With DFT (PBEsol), we obtain for AuBiMg (#156) a volume per atom of 23 Å³/atom.

Calculations on MoTaWZr (#216) with r2SCAN meta-GGA yield a volume per atom of 18 Å³/atom.

With DFT-LDA, we obtain for AgAuInPd (#119) a volume per atom of 16 Å³/atom.

Measurements on AuCu (P4/mmm) find a volume of 14.39 Å³/atom (diffraction). With HSE06 hybrid DFT, we obtain for AuCu (#221) a volume per atom of 15 Å³/atom.

With HISS, we obtain for Al7As4Sb3 (#160) a volume per atom of 25 Å³/atom.

With DFT (PBEsol), we obtain for PtTiZn (#129) a volume per atom of 15 Å³/atom.

Calculations on C2MoW (#194) with PET-OMat-S (machine-learned potential) yield a volume per atom of 11 Å³/atom.

Calculations on La3RuZn2 (#123) (under biaxial strain of -2.4% in the (001) plane) with OFR2 yield a volume per atom of 24 Å³/atom.